DFT results

La4Ti3O12 in R-3 by HSE06 hybrid DFT => static dielectric constant 60
CaV2O6 in C2/m by r2SCAN meta-GGA => static dielectric constant 11; vs measured: static permittivity = 10.2 (powder, microwave dielectric measurement)
HfSnO4 in P2/c by r2SCAN meta-GGA => static dielectric constant 16
monoclinic Ga2O3 by HSE06 hybrid DFT => static dielectric constant 11; vs measured: static permittivity = 10 (β, monoclinic)
Li2TaNbO6 in R3 by r2SCAN meta-GGA => static dielectric constant 37
GdBiO3 in R-3 by r²SCAN, with HSE06's ε∞ => static dielectric constant 27
CaY2O4 in Fd-3m by r2SCAN meta-GGA => static dielectric constant 13
BaLa2ZnO5 in I4/mcm by HSE06 hybrid DFT => static dielectric constant 34; vs measured: static permittivity = 20.3 (polycrystal, microwave dielectric measurement)
Ca3PbTi8F40 in Cm by PBE0 => static dielectric constant 9
KLaPdO3 in C2/m by r2SCAN meta-GGA => static dielectric constant 14
SrLa3MgAlO8 in Amm2 by r2SCAN meta-GGA => static dielectric constant 34
Y15GaGe16O56 in Cm by r2SCAN meta-GGA => static dielectric constant 17
ZnGaPS in R3m by r²SCAN+rVV10 => static dielectric constant 10
La2Zn2O5 in Pnma by r2SCAN meta-GGA => static dielectric constant 24
PbHfO3 in Pbam by HSE06 hybrid DFT => static dielectric constant 100; vs measured: static permittivity = 390 (300 K, at 100 kHz)
Ag7Cu(P2O7)4 in C2 by r²SCAN, with HSE06's ε∞ => static dielectric constant 10